Computed values

According to Ziman's formula (on r²SCAN's electron-phonon coupling, with PBEsol's spin-orbit correction), rhombohedral PtS [R-3m, No. 166] (spin-orbit: if heavy) has a rise of the phonon-limited resistivity with temperature at 300 K in r2SCAN, with any correction for spin-orbit coupling of 0.372 % per K.
At the Boltzmann equation in r²SCAN level, monoclinic Zn3Ta2O8 [C2/c, No. 15] shows a share of the lattice thermal conductivity that is tunnelling between modes at 300 K by the Boltzmann equation in r2SCAN of 6.97 %, a ratio of the best direction's lattice thermal conductivity to the worst's at 300 K by the Boltzmann equation in r2SCAN of 1.29, a lattice thermal conductivity in its worst direction at 300 K by the Boltzmann equation in r2SCAN of 4.99 W/(m K), a mean width of the phonons, as a share of their frequency, at 300 K by the Boltzmann equation in r2SCAN of 2.10 % and a mean lattice thermal conductivity in r2SCAN at 300 K of 5.61 W/(m K).
At the r²SCAN level, cubic Ba6CeO8 [Fm-3m, No. 225] shows a lattice thermal conductivity along a at 300 K by the Boltzmann equation in r2SCAN of 1.76 W/(m K), a lattice thermal conductivity along b at 300 K by the Boltzmann equation in r2SCAN of 1.76 W/(m K), a lattice thermal conductivity along c at 300 K by the Boltzmann equation in r2SCAN of 1.76 W/(m K), a free path beyond which half of the heat is carried at 300 K by the Boltzmann equation in r2SCAN of 11.1 nm, a mean lattice thermal conductivity with one isotope of each element at 300 K by the Boltzmann equation in r2SCAN of 1.76 W/(m K) and a share of the heat-carrying phonons' scattering that is by four-phonon collisions at 300 K by the Boltzmann equation in r2SCAN of 15.2 %.
At the r²SCAN, at 300 K with vibrations level, orthorhombic CaFeOSe [Pnma, No. 62] shows a volume at 300 K with vibrations by r2SCAN of 18.99 Å³ per atom.
At the HSE06 level, tetragonal Na2LiBe2F7 [P-42_1m, No. 113] shows a theoretical band gap of 9.53 eV.
According to PBE0, triclinic Ba2As2O7 [P-1, No. 2] has a net magnetic moment of 0.00 μB/atom.
At the r²SCAN level, rhombohedral Ba2SrTeO6 [R-3, No. 148] shows an electronic permittivity of 3.63, a lowest optical vibration at Γ of 35 cm⁻¹ and a highest vibration at Γ, with the longitudinal shift of 727 cm⁻¹.
According to r²SCAN+rVV10, trigonal K2AgRhI6 [P-3m1, No. 164] has a theoretical Kane energy of the transition across the least direct gap of 0.00 eV.
At the r²SCAN level, tetragonal TiZn2Ge [P4/mmm, No. 123] shows a bulk modulus of 118 GPa.
According to Boltzmann equation in the hybrid HSE06, tetragonal YAgTe2 [P-42_1m, No. 113] (temperature: 300) has a mean lattice thermal conductivity at 300 K by the Boltzmann equation in HSE06 of 1.13 W/(m K), a lattice thermal conductivity in its worst direction at 300 K by the Boltzmann equation in HSE06 of 1.12 W/(m K), a ratio of the best direction's lattice thermal conductivity to the worst's at 300 K by the Boltzmann equation in HSE06 of 1.01, a mean width of the phonons, as a share of their frequency, at 300 K by the Boltzmann equation in HSE06 of 4.48 % and a share of the lattice thermal conductivity that is tunnelling between modes at 300 K by the Boltzmann equation in HSE06 of 14.03 %.
At the linear response in r²SCAN level, Zr2Ti3Si4 [P21/c] shows an electron-phonon coupling λ of 0.263.
According to HSE06, trigonal BaGaIO6 [P312, No. 149] has a net magnetic moment of 0.00 μB/atom.
At the DD-r²SCANH with spin-orbit coupling level, monoclinic Cd(H2PO2)2 [C2/c, No. 15] shows a theoretical band gap of 8.50 eV.
According to MPB, on r²SCAN with the gap of HSE06, triclinic Sr4Zr3TiO12 [P-1, No. 2] has a shortest wavelength at which a waveguide's dispersion is anomalous of 626 nm.
According to r²SCAN, a (101) slab of tetragonal Zr3Ir [I-42m, No. 121] has a surface energy of 1.81 J/m2.
At the r²SCAN level, trigonal TiMoAs2 [P-3m1, No. 164] shows a volume of 16.5 Å³/atom.
At the perturbation theory (r²SCAN) level, Ba2GeP2 [P21/c] shows an electronic permittivity, as AMSET was given it of 9.5.
At the r²SCAN level, rock-salt CaO [Fm-3m] shows a lattice thermal conductivity along a at 300 K by the Boltzmann equation in r2SCAN of 28.21 W/(m K), a lattice thermal conductivity along b at 300 K by the Boltzmann equation in r2SCAN of 28.21 W/(m K), a lattice thermal conductivity along c at 300 K by the Boltzmann equation in r2SCAN of 28.21 W/(m K), a free path beyond which half of the heat is carried at 300 K by the Boltzmann equation in r2SCAN of 33.4 nm, a mean lattice thermal conductivity with one isotope of each element at 300 K by the Boltzmann equation in r2SCAN of 29.42 W/(m K) and a share of the heat-carrying phonons' scattering that is by four-phonon collisions at 300 K by the Boltzmann equation in r2SCAN of 10.4 %. Experiment gives it a thermal conductivity of 14 W/(m K) (ceramic, pore-free).
At the r²SCAN level, the (112) surface of HfZnAl2 [Cmcm] shows a surface energy of 1.39 J/m2.
According to r²SCAN, a (100) slab of monoclinic ZnSc2O4 [C2/m, No. 12] has an ionization energy of 7.06 eV.
According to PBE0, SmTmO3 [Pnma] has a density of 8.71 g/cm³ and an energy above competing phases of 51 meV/atom.
At the r²SCAN level, a (100) slab of orthorhombic PrCu4Al [Cmmm, No. 65] shows a surface energy of 1.49 J/m2.
At the r²SCAN+rVV10 level, monoclinic Bi2ScS4Cl [C2/m, No. 12] shows a volume of 22.9 Å³/atom.
At the ensemble Monte Carlo (on r²SCAN's valleys corrected by HSE06, with an input set by hand) level, tetragonal BaHfN2 [P4/nmm, No. 129] (bands: hse06, direction: fastest, kelvin: 300, field: 100, length: 50, screening: 0.0295) (remark: with an input chosen by hand) shows a maximum drift velocity of electrons of 1.80 10⁷ cm/s, a field at which electrons reach 90% of their maximum velocity of 75 kV/cm, a field at the electrons' peak velocity of 130 kV/cm, a fall of the electrons' velocity between the field of its maximum and twice that field of 20 %, a drift velocity of electrons at 100 kV/cm of 1.76 10⁷ cm/s and a mean energy of electrons at 100 kV/cm of 0.133 eV.
At the r²SCAN level, a (001) slab of monoclinic Cs4Rb2O [P2_1/m, No. 11] shows a work function of 1.60 eV.
At the r²SCAN level, CoAs2O6 [P-31m] shows a formation energy of -1.31 eV/atom.
At the Boltzmann equation in the hybrid HSE06, with Sr's mass set to 40.1 level, Sr2Ru3O8 [C2/m] (temperature: 300, mass of: Sr, mass: 40.1) (remark: without scattering by spins) shows a mean lattice thermal conductivity at 300 K by the Boltzmann equation in HSE06, with one element's mass changed of 8.88 W/(m K), a lattice thermal conductivity in its best direction at 300 K by the Boltzmann equation in HSE06, with one element's mass changed of 11.22 W/(m K), a lattice thermal conductivity in its worst direction at 300 K by the Boltzmann equation in HSE06, with one element's mass changed of 5.82 W/(m K), a ratio of the best direction's lattice thermal conductivity to the worst's at 300 K by the Boltzmann equation in HSE06, with one element's mass changed of 1.93, a mean lattice thermal conductivity with one isotope of each element at 300 K by the Boltzmann equation in HSE06, with one element's mass changed of 8.97 W/(m K) and a lattice thermal conductivity along a at 300 K by the Boltzmann equation in HSE06, with one element's mass changed of 5.98 W/(m K).
At the HSE06+D3 level, monoclinic Sb2Se3 [P2_1/c, No. 14] (temperature: 300) shows a lattice thermal conductivity along c at 300 K by the Boltzmann equation in HSE06 of 1.66 W/(m K). Experimentally, Sb2Se3 (Pnma) has a thermal conductivity of 1 W/(m K) (300 K).
At the anisotropic Eliashberg theory in r²SCAN level, La5CoGa2 [Pbam] shows a superconducting temperature by anisotropic Eliashberg theory in r2SCAN of 4.3 K.
At the r²SCAN level, rhombohedral CaTi3N4 [R-3m, No. 166] shows a formation energy of -1.78 eV/atom.
According to Boltzmann equation in PBEsol, triclinic Cu3MgV4O14 [P1, No. 1] (temperature: 300) has a mean width of the phonons, as a share of their frequency, at 300 K by the Boltzmann equation in PBEsol of 4.60 % and a share of the lattice thermal conductivity that is tunnelling between modes at 300 K by the Boltzmann equation in PBEsol of 37.86 %.
At the r²SCAN level, a (10-12) slab of NiAs-type VP [P6_3/mmc, No. 194] shows a surface energy of 1.82 J/m2.